Computed values

TiNb3Al2C2 (space group P3m1) (+1.2% biaxial strain in the (0001) plane) was studied in DFT-PBEsol (remark: doubtful), where its strain energy E_s equals 3.827 meV atom⁻¹.
monoclinic silicon dioxide (space group C2/c) (+1.6% biaxial strain in the (010) plane, other dimensions held) was studied in DFT-PBE (remark: doubtful), where its directional harmonic mean hole mass ⟨1/m_h*⟩⁻¹ equals 2.458 m_0.
tetragonal TiTaRu2 (space group P4/mmm) (at 2 GPa) was studied in DFT-PBEsol, where its unit cell dimension a equals 3.064 Å, its c equals 6.234 Å, its mass density equals 12.22 g/cm3, its mean NN distance equals 2.652 Å, its distance from ruthenium to the closest atom in its first coordination shell equals 2.635 Å and its longest Ru bond length in the first coordination shell equals 3.237 Å.
AlBN2 (space group P-4m2) (+2% biaxial strain in the (110) plane) was studied in WC, where its calculated E_g^dir equals 2.978 eV.
orthorhombic In2AlSb3 (space group C222) was studied in DFT (r2SCAN), where its relative energy E_rel (reference: I-4m2 ordering) equals -2.808 meV atom⁻¹.
SnSi5 (space group I-4m2) was studied in PET-OMat-S (machine-learned potential), where its cell volume per atom equals 22.6 Å³ per atom.
rhombohedral TaMoSiN (space group R3m) (at 1.5 GPa) was studied in DFT-PBEsol, where its cell volume per atom equals 12.6 Å³ per atom.
Within DFT-PBE, a 2D form of gallium(II) sulfide (remark: doubtful) is found to have a directional harmonic mean hole mass ⟨1/m_h*⟩⁻¹ of 2.793 m_0.
rhombohedral In6AlP5As2 (space group R3m) was studied in LAK, where its calculated E_g^dir equals 1.358 eV.
Ba2TiSnO6 (space group P4/mmm) (on the lattice of Sr2TiSnO6) was studied in DFT-PBE, where its mean NN distance equals 2.151 Å and its ⟨d⟩ from the Ba site to its 12 NNs equals 2.850 Å.
Ga3PAs2 (space group P3m1) was studied in DFT (LDA), where its formation energy equals -0.34 eV per atom.
InAlSb2 (space group P-4m2) (at 2 GPa) was studied in GW (G0W0@LDA), where its calculated E_g^dir equals 1.164 eV.
Within MACE-MPA-0 (machine-learned potential), Mo3Fe3Sn2 (space group R-3m) is found to have a cell volume per atom of 14.9 Å³ per atom.
Within CHGNet 0.3.0+D3(BJ) (machine-learned potential), cubic cesium lead tribromide (space group Pm-3m) (+3% shear strain between [110] and [001]) (remark: without LO-TO splitting) is found to have a highest-frequency Γ mode without LO–TO splitting of 118 cm^-1.
monoclinic Zr3CN2 (space group C2/m) was studied in DFT-PBEsol, where its average DOS within approximately ±0.4 eV of the Fermi level equals 0.271 states/eV per atom and its energy relative to the C2/m ordering with 50% unlike pairs equals -2.844 meV atom⁻¹.
rhombohedral K3SbTe4 (space group R3c) (-2.4% uniaxial strain along [11-20]) was studied in RPBE, where its calculated electronic band gap equals 0.44 eV.
Within r2SCAN+rVV10, HgCr2S4 (space group Fd-3m) is found to have a calculated electronic band gap of 0.22 eV. In experiments on it, the optical gap is 1.4 eV (optical absorption edge).
monoclinic MgCu3O4 (space group Pm) was studied in SevenNet-l3i5 (machine-learned potential), where its Voigt–Reuss–Hill shear modulus equals 15.19 GPa and its VRH Young's modulus equals 43.13 GPa.
rhombohedral MgSb2TiS6 (space group R3) was studied in hybrid DFT (HSE06), where its calculated E_g^dir equals 1.479 eV.
Within DFT-PBEsol, monoclinic SnSiO4 (space group C2) (-0.8% uniaxial strain along [010]) is found to have a cell volume per atom of 18.1 Å³ per atom.
Within DFT-PBEsol, Hg4SeTe2S (space group Pm) (Pm order with 62% unlike pairs) is found to have an energy relative to the Pm ordering with 46% unlike pairs of 8.238 meV atom⁻¹.
Within PET-OMat-S (machine-learned potential), orthorhombic HfWO4 (space group Pmn2_1) (+1.2% biaxial strain in the (001) plane) (remark: doubtful: it relaxed to a cell whose proportions differ from the given one's by over 8%) is found to have a cell volume per atom of 12.6 Å³ per atom.
Within DFT-PBE, tetragonal Hf4NbN5 (space group I4/mmm) is found to have a unit cell dimension a of 3.186 Å, a c of 22.65 Å, a mass density of 12.66 g/cm3 and a mean NN distance of 2.236 Å.
Within DFT-PBE, trigonal Cd2AsCl (space group P3m1) (-2.4% biaxial strain in the (0001) plane) (remark: without LO-TO splitting) is found to have a highest-frequency Γ mode without LO–TO splitting of 229 cm^-1.